Calculated properties

At the DFT-PBEsol level, 2H-CuAlO2 [P63/mmc] (at 4 GPa) (remark: without LO-TO splitting) shows a top optical phonon of 853 cm⁻¹. As measured, CuAlO2 (delafossite, R-3m) at ambient pressure has a highest zone-centre phonon of 767 cm⁻¹ (powder, Raman spectroscopy).

At the DFT-PBE level, NbMoN2 [Imm2] ((001) in-plane biaxial strain of +1.5%) shows a density of states within about 0.2 eV of the Fermi level of 0.376 states/eV per atom.

According to DFT (LDA), ordered AlP0.25As0.75 [Cm] (ordered Cm structure with 46% unlike-atom pairs) has an energy relative to the Cm order with 42% unlike pairs of -0.508 meV/atom.

At the AM05 level, wurtzite InP [P6_3mc] shows an elastic constant C33 of 126.4 GPa, an elastic constant C44 of 26.90 GPa, a Poisson's ratio (Hill average) of 0.284, a Vickers hardness (empirical estimate) of 4.858 GPa, a longitudinal speed of sound in a polycrystal of 4.782 km/s and a transverse speed of sound in a polycrystal of 2.626 km/s. In experiments on InP (F-43m), the Poisson's ratio is 0.292 (isotropic average of measured elastic constants). In experiments on InP (cubic, F-43m), the Knoop hardness is 535 kgf/mm², or 5.25 GPa (298 K). In experiments on InP (zincblende, F-43m), the longitudinal speed of sound is 5.13 km/s (300 K) and the transverse speed of sound is 3.1 km/s (300 K).

According to PET-OMat-S (machine-learned potential), chalcopyrite MgSnAs2 [I-42d] (remark: without LO-TO splitting) has a top optical phonon of 273 cm⁻¹.

According to GFN1-xTB (tight binding), Ge [Cmcm] has a lowest optical phonon at the zone centre (negative if imaginary) of 25.00 cm⁻¹.

At the PBE+D3(BJ) level, TaNBr [P-3m1] ((0001) in-plane biaxial strain of +4.5%) shows a volume of 18.3 Å³ per atom.

According to DFT-PBE, wurtzite AlN (uniaxial strain ∥ [0001]: -0.5%) has a theoretical smallest direct gap of 4.177 eV. Measurements on unstrained AlN (2H, P63mc) find a band gap of 6.2 eV (direct).